Calculated properties

DFT-PBE predicts that Y₂TaNbO₈ [C2] (biaxially strained by -2% in the (001) plane) (remark: doubtful) has an electron effective mass of 1.59 electron masses.
PBE+U predicts that EuPd₂Sn₂ [P4/nmm] has a lattice constant a of 4.631 Å and a lattice constant c of 11.01 Å. In the lab, EuPd2Sn2 (P4/nmm) shows a = 4.624, c = 10.458 Å (single crystal, single-crystal X-ray diffraction).
PBE+D3(BJ) gives VW₂NbS₈ [Pmm2] (biaxially strained by -0.8% in the (010) plane) a lattice constant a of 3.165 Å, a lattice constant b of 11.97 Å, a lattice constant c of 5.475 Å, a density of 6.149 g/cm³, a mean distance to the nearest neighbour of 2.387 Å and a shortest distance from S to its first shell of neighbours of 2.356 Å.
GW (G0W0 from PBE) predicts that tetragonal hafnium dioxide (biaxially strained by -1% in the (110) plane) has a calculated band gap of 6.26 eV. Experimentally, unstrained HfO2 (phase not stated) has a band gap of 5.8 eV (approximate value).